First-principles data

HSE06 gives a Se substitutional on N in CuBC4N4 [P-43m] (1/16 substitution) a theoretical width of the largest electronic gap close to EF of 2.024 eV, a theoretical energy separation between the highest filled and lowest empty states of 0.806 eV, a total magnetic moment per cell of 1 μ_B and a largest atomic spin magnetic moment of 0.394 μ_B.
DD-r²SCANH gives 2H-WSe2 a theoretical width of the largest electronic gap close to EF of 1.480 eV and a theoretical energy separation between the highest filled and lowest empty states of 1.480 eV. When it is measured, the band gap is 1.2 eV (indirect).
r²SCAN+rVV10 gives an In substitutional on Sn in SnSr2O4 [Cmce] (1/4 substitution) a theoretical width of the largest electronic gap close to EF of 3.562 eV and a theoretical energy separation between the highest filled and lowest empty states of 0.000 eV. Experiment gives undoped SnSr2O4 (Cmce) an optical gap of 4.6 eV (roughly, at an unstated temperature, by optical absorption).
evGW0@r²SCAN predicts that the neutral N vacancy in K3H2GeNO3 [P-1] (40-atom simulation cell) has a theoretical width of the largest electronic gap close to EF of 3.611 eV and a theoretical energy separation between the highest filled and lowest empty states of 1.793 eV.
r2SCAN gives a Se substitutional on Te (site 2 of 2) in Ag2SrBaTe2F2 [P4mm] (1/8 substitution) a theoretical width of the largest electronic gap close to EF of 1.802 eV and a theoretical energy separation between the highest filled and lowest empty states of 1.802 eV.
DD-RSH-CAM predicts that a Bi substitutional on Ni in H2NiC2N4 [Pnnm] (1/4 substitution) (remark: doubtful) has a theoretical width of the largest electronic gap close to EF of 2.491 eV.
HSE06 gives the neutral Ga vacancy (site 2 of 2) in Ga4InN5 [Imm2] (30-atom simulation cell) (remark: doubtful) a theoretical width of the largest electronic gap close to EF of 0.884 eV. As measured, In0.20Ga0.80N (alloy, P63mc) has a band gap of 2.4 eV (film, 298 K, n-type, corrected for Fermi energy using interpolated electron mass, resonant Raman scattering).
rMS-RPBEl predicts that a La substitutional on Ca in HgCaO2 [P6_3/mmc] (1/8 substitution) has a theoretical width of the largest electronic gap close to EF of 2.608 eV and a theoretical energy separation between the highest filled and lowest empty states of 0.000 eV.
DD-r²SCANH gives neutral Te on the Zn site in ZnCd3Se2Te2 [Amm2] (32-atom simulation cell) a theoretical width of the largest electronic gap close to EF of 1.101 eV, a theoretical energy separation between the highest filled and lowest empty states of 1.101 eV, a total magnetic moment per cell of 2 μ_B and a largest atomic spin magnetic moment of 0.692 μ_B.
LDA predicts that a neutral native Cu interstitial in Cu4Y4K2Se9 [C2/m] (38-atom simulation cell) has a theoretical width of the largest electronic gap close to EF of 0.708 eV and a theoretical energy separation between the highest filled and lowest empty states of 0.000 eV.
LDA gives a Cd substitutional on Bi (site 2 of 2) in Ge2Bi2Te5 [R3m] (1/8 substitution) a theoretical width of the largest electronic gap close to EF of 0.314 eV and a theoretical energy separation between the highest filled and lowest empty states of 0.000 eV.
HSE06 gives Ca2SeTe [P4/mmm] a theoretical width of the largest electronic gap close to EF of 2.607 eV and a theoretical energy separation between the highest filled and lowest empty states of 2.607 eV.